Computed values

According to HSE06 hybrid DFT, Li4IrO4 in I4/m (remark: not the ground state) has a mean atomic volume of 10.5 Å^3/atom.
At the r2SCAN meta-GGA level, W2GaC in R-3m shows a mean atomic volume of 13.1 Å^3/atom.
According to SOGGA, Nb4Ni in Fmmm has a mean atomic volume of 15.9 Å^3/atom.
Measurements on unstrained BiVO4 (Pbcn) find a volume of 13.51 Å³/atom (diffraction). At the DFT (PBEsol) level, tetragonal scheelite BiVO4 ([001] axis strained uniaxially by -3%) shows a mean atomic volume of 12.4 Å^3/atom.
At the DFT (PBEsol) level, CrWB4 in P6/mmm shows a mean atomic volume of 8.1 Å^3/atom.
At the HSE12s level, In3Ag2Co2Sb3 in P3m1 (at a pressure of 8 GPa) shows a mean atomic volume of 19.5 Å^3/atom.
According to HSE06 hybrid DFT, Pd2CuSn in P4/mmm has a mean atomic volume of 15.4 Å^3/atom.
According to HSE06 hybrid DFT, SrMgAg5 in I-4m2 (-1% biaxial strain in the (001) plane) has a mean atomic volume of 21.1 Å^3/atom.